Simulation summary

1. InSeS (space group P2_1/c): r2SCAN and r2SCAN+rVV10 ion-clamped dielectric constant 7.30, ionic part of the relative permittivity 4.78, refractive index (RI) 2.70, refractive index anisotropy (Δn) 0.140, normal-incidence reflectance below the band gap 0.211, electronic part of the polarisability (α_el) 12.5 Å³ per formula unit
2. Sr2ZnS3 (space group Pnma): HSE06 ion-clamped dielectric constant 4.72, refractive index (RI) 2.17, refractive index anisotropy (Δn) 0.031, normal-incidence reflectance below the band gap 0.137, electronic part of the polarisability (α_el) 18.8 Å³ per formula unit
3. HoAlO3 (space group Pnma): r2SCAN ion-clamped dielectric constant 3.82, ionic part of the relative permittivity 12.2, refractive index (RI) 1.95, refractive index anisotropy (Δn) 0.035, normal-incidence reflectance below the band gap 0.104, electronic part of the polarisability (α_el) 5.82 Å³ per formula unit
4. Ca2B2O5 (space group P2_1/c): HSE06 ion-clamped dielectric constant 2.70, refractive index (RI) 1.64, refractive index anisotropy (Δn) 0.094, normal-incidence reflectance below the band gap 0.059, electronic part of the polarisability (α_el) 9.20 Å³ per formula unit
5. KLi2(OH)3 (space group P2_1/m): r2SCAN and r2SCAN+rVV10 ion-clamped dielectric constant 2.41, ionic part of the relative permittivity 5.25, refractive index (RI) 1.55, refractive index anisotropy (Δn) 0.028, normal-incidence reflectance below the band gap 0.047, electronic part of the polarisability (α_el) 6.32 Å³ per formula unit
6. BaO (space group P6_3/mmc): r2SCAN ion-clamped dielectric constant 4.00, ionic part of the relative permittivity 33.5, refractive index (RI) 2.00, refractive index anisotropy (Δn) 0.021, normal-incidence reflectance below the band gap 0.111, electronic part of the polarisability (α_el) 5.03 Å³ per formula unit; vs measured: BaO (Fm-3m): electronic permittivity = 3.83; BaO (cubic, Fm-3m): refractive index = 1.9841 (single crystal, at 589 nm, 298 K)
7. Cs3In2Br9 (space group P6_3/mmc): r2SCAN and r2SCAN+rVV10 ion-clamped dielectric constant 3.28, ionic part of the relative permittivity 3.35, refractive index (RI) 1.81, refractive index anisotropy (Δn) 0.018, normal-incidence reflectance below the band gap 0.083, electronic part of the polarisability (α_el) 50.2 Å³ per formula unit
8. monoclinic Ba2CoSi2O7: r2SCAN+U and HSE06 ion-clamped dielectric constant 2.95, ionic part of the relative permittivity 6.05, refractive index (RI) 1.72, refractive index anisotropy (Δn) 0.025, normal-incidence reflectance below the band gap 0.070, electronic part of the polarisability (α_el) 16.9 Å³ per formula unit
9. L-SbOF (space group Pnma): r2SCAN and r2SCAN+rVV10 ion-clamped dielectric constant 3.86, ionic part of the relative permittivity 15.4, refractive index (RI) 1.96, refractive index anisotropy (Δn) 0.321, normal-incidence reflectance below the band gap 0.106, electronic part of the polarisability (α_el) 5.63 Å³ per formula unit
10. BS (space group P-3m1): HSE06 ion-clamped dielectric constant 5.58, refractive index (RI) 2.36, refractive index anisotropy (Δn) 0.618, normal-incidence reflectance below the band gap 0.164, electronic part of the polarisability (α_el) 4.01 Å³ per formula unit
11. Ba3SrMg2Si4O14 (space group Cm): HSE06 ion-clamped dielectric constant 2.72, refractive index (RI) 1.65, refractive index anisotropy (Δn) 0.026, normal-incidence reflectance below the band gap 0.060, electronic part of the polarisability (α_el) 31.0 Å³ per formula unit
12. CuAlTeS (space group I2_12_12_1): HSE06 ion-clamped dielectric constant 6.72, refractive index (RI) 2.59, refractive index anisotropy (Δn) 0.011, normal-incidence reflectance below the band gap 0.196, electronic part of the polarisability (α_el) 14.2 Å³ per formula unit
13. CaTi2O5 (space group Pbam): HSE06 ion-clamped dielectric constant 4.42, refractive index (RI) 2.10, refractive index anisotropy (Δn) 0.219, normal-incidence reflectance below the band gap 0.126, electronic part of the polarisability (α_el) 12.0 Å³ per formula unit
14. Mn2O(PO4) (space group Pnma): HSE06 ion-clamped dielectric constant 3.71, refractive index (RI) 1.93, refractive index anisotropy (Δn) 0.226, normal-incidence reflectance below the band gap 0.100, electronic part of the polarisability (α_el) 10.7 Å³ per formula unit
15. perovskite TlCoF3: r2SCAN+U and HSE06 ion-clamped dielectric constant 3.18, ionic part of the relative permittivity 12.0, refractive index (RI) 1.78, refractive index anisotropy (Δn) 0.000, normal-incidence reflectance below the band gap 0.079, electronic part of the polarisability (α_el) 7.11 Å³ per formula unit
16. Sr2Hf7O16 (space group R-3): HSE06 ion-clamped dielectric constant 3.99, refractive index (RI) 2.00, refractive index anisotropy (Δn) 0.026, normal-incidence reflectance below the band gap 0.111, electronic part of the polarisability (α_el) 37.3 Å³ per formula unit